Computed values

Crystal	Space group	Case	Theory	Remark	Result	observed
Pb5S2I6	C2/m, monoclinic	-	r²SCAN0	-	heat of formation -0.8 eV/atom	-
paraelectric antimony sulfide iodide	-	-	LAK	-	theoretical band-gap energy 2.0 eV	band gap = 1.89 eV (paraelectric orthorhombic Pnma, single crystal, 300 K, optical absorption spectroscopy)
Ru2MnGe	Fm-3m	-	BEEF-vdW	in its own antiferromagnetic order	magnetic moment per atom 0.0 μB/atom	-
H3PO4 (orthophosphoric acid)	P21/c, monoclinic	-	rVV10	-	heat of formation -1.5 eV/atom	formation enthalpy = -1279 kJ/mol (single crystal, 298.15 K, relative to white phosphorus)
fluorite CdF2	Fm-3m	-	rVV10	-	heat of formation -2.3 eV/atom	formation enthalpy = -700 kJ/mol (298 K, thermochemical tables)
Bi2Ba3TeO9	P-3c1, trigonal	using the r²SCAN-relaxed structure	evGW0	-	theoretical band-gap energy 3.7 eV	-
pyrochlore neodymium zirconium oxide	-	-	PBE0	-	highest zone-centre mode frequency (LO/TO splitting included) 763 cm^-1	-
Ni2B (dinickel boride)	I4/mcm, tetragonal	-	HSEsol	-	atomic volume 8 Å³ per atom	volume = 8.82 Å³/atom (diffraction)